Q: What does r2SCAN+rVV10 give for orthorhombic lanthanum indate (Pnma)?
A: The net magnetization is 0.00 μB per atom.

Task: estimate the r²SCAN result for Sc₄As₃Te (Cmmm).
Answer: equilibrium crystal shape (ECS) elongation 1.02, flatness of the crystal's equilibrium form 1.007, percentage area of the main crystallographic form in the equilibrium habit 67 %, Wulff-averaged surface energy 0.61 J/m2, E_f of a 5 nm nanoparticle -1.420 eV/atom and sphericity (Wulff construction) 0.81

Q: What does r2SCAN+rVV10 give for a neutral Hg vacancy in Mg2HgTe3 (Cc) (Hg-rich)?
A: The E_form is 2.34 eV.

Q: What does PBEsol give for Cs₁₆Ag₇Nd₈SnBr₄₈ (Fm-3m)?
A: The theoretical density is 4.57 g/cc, the decomposition energy ΔEd (compound minus competing phases) is 62 meV atom⁻¹ and the Fermi-level density of states is 0.18 per eV per atom.

Task: estimate the r²SCAN result for Co₅Al (P-62m).
Answer: theoretical density 8.03 g/cc, decomposition energy ΔEd (compound minus competing phases) 104 meV atom⁻¹, cohesive energy (E_coh) 4.61 eV/atom and Fermi-level density of states 0.53 per eV per atom

Task: estimate the r²SCAN result for the (101) surface of TaNi2Al5 (I4/mmm) (no spin).
Answer: specific surface energy 1.80 J/m2

Task: estimate the r²SCAN result for a (210)-oriented MnGa₂ surface (P-1).
Answer: workfunction 4.28 eV

Q: What does PBEsol give for lanthanum gallium garnet (La₃Ga₅O₁₂) (Ia-3d)?
A: The calculated Eg^dir is 2.97 eV.

Q: What does r²SCAN give for Sc₄In₂O (I4/mmm)?
A: The atomic volume is 20.5 Å^3/atom.

Task: estimate the r²SCAN result for USn2 (Cmmm).
Answer: theoretical density 9.93 g/cc, decomposition energy ΔEd (compound minus competing phases) -30 meV atom⁻¹, cohesive energy (E_coh) 4.31 eV/atom and Fermi-level density of states 0.48 per eV per atom

Task: estimate the PBEsol result for an interstitial C atom in Mo₂Si (I4/mcm).
Answer: binding energy of an extra carbon atom to the host lattice -1.83 eV, relaxation volume of one C interstitial 7.7 Å³ and C-induced change in net cell magnetic moment (one atom added) 0.00 μ_B

Task: estimate the r2SCAN+rVV10 result for a (110)-oriented ordered CdTe₀.₅Se₀.₅ surface (I-42d).
Answer: VBM depth below vacuum 5.75 eV

Task: estimate the r²SCAN result for K2NaAlF6 (Fm-3m).
Answer: calculated electronic band gap 8.19 eV

Task: estimate the r²SCAN result for Sc₆Te₂S₃ (C2/m).
Answer: net magnetization 0.00 μB per atom

Q: What does r²SCAN give for CuPSe (Pnma)?
A: The equilibrium crystal shape (ECS) elongation is 1.01, the flatness of the crystal's equilibrium form is 1.197, the percentage area of the main crystallographic form in the equilibrium habit is 46 %, the Wulff-averaged surface energy is 0.39 J/m2, the E_f of a 5 nm nanoparticle is -0.121 eV/atom and the sphericity (Wulff construction) is 0.88.

Q: What does PBEsol give for BaOsGa₃ (Pm-3m)?
A: The bulk elastic modulus is 92 GPa.

Q: What does r²SCAN give for a (102)-oriented CuBe₂GaTe₄ surface (I-4)?
A: The specific surface energy is 0.41 J/m2.

Task: estimate the r2SCAN+rVV10 result for AlSbTe (Pnma).
Answer: atomic volume 30.9 Å^3/atom

Q: What does r2SCAN+rVV10 give for a (11-3)-oriented Pb₅Bi₄ surface (C2/m)?
A: The specific surface energy is 0.45 J/m2.

Task: estimate the HSE06 result for CdInBr₃ (Pnma).
Answer: calculated Eg^dir 2.91 eV

Task: estimate the r²SCAN result for a dilute solid solution of nitrogen in ZrNbC₂ (R-3m).
Answer: C-site substitutional solution enthalpy of N -1.75 eV, C-site substitutional solution enthalpy of N at solute saturation 0.40 eV and relaxation volume of N on the C site -1.2 Å³

Q: What does the study of doping limits (r2SCAN, against HSE06's band edges) give for zinc-blende gallium nitride?
A: The n-type Fermi-level pinning position below the conduction band edge is -1.52 eV and the EF − EV at the p-type doping limit is 0.10 eV.

Q: What does r²SCAN give for interstitial C in Ba4AlSi3 (Pmm2)?
A: The relaxation volume of one C interstitial is 17.2 Å³ and the C-induced change in net cell magnetic moment (one atom added) is 0.16 μ_B.

Q: What does PBEsol give for LaFe₂Si₂ (I4/mmm)?
A: The theoretical density is 6.48 g/cc, the decomposition energy ΔEd (compound minus competing phases) is -38 meV atom⁻¹ and the Fermi-level density of states is 0.59 per eV per atom.

Task: estimate the r2SCAN+rVV10 result for Y₆CN₂ (C2/m).
Answer: theoretical density 4.89 g/cc, decomposition energy ΔEd (compound minus competing phases) 40 meV atom⁻¹, cohesive energy (E_coh) 5.83 eV/atom and Fermi-level density of states 0.47 per eV per atom

Q: What does r²SCAN give for Sc₄Pt₃Ga (Im-3m)?
A: The ΔHf is -1.15 eV/atom.

Q: What does r²SCAN give for a (041)-oriented CaHgCd₂ surface (Cmcm)?
A: The Ead (intact H₂, r2SCAN) is -0.09 eV.

Task: estimate the r2SCAN+rVV10 result for Li₄Ge₅O₁₂ (P-1).
Answer: atomic volume 9.7 Å^3/atom
Experimentally, Li4Ge5O12 (P-1) has a volume of 9.88 Å³/atom (diffraction).

Q: What does r2SCAN+rVV10 give for PdTe (R-3m)?
A: The atomic volume is 22.6 Å^3/atom.
When PdTe (P63/mmc) is measured, the volume is 21.17 Å³/atom (diffraction).

Task: estimate the r2SCAN+rVV10 result for a neutral missing Sb atom in ScSbTe₃ (P2₁/m) (remark: unsure).
Answer: M_tot(with vacancy) − M_tot(pristine) 0.00 μ_B

Q: What does r²SCAN give for Ir₂In₃ (P-3m1)?
A: The modulus of rigidity (G) is 54 GPa and the Young's modulus is 144 GPa.

Task: estimate the r²SCAN result for Ti₂Cu₃ (P4/nmm).
Answer: ΔHf -0.13 eV/atom
When it is measured, the formation enthalpy is -46.8 kJ/mol (calorimetry).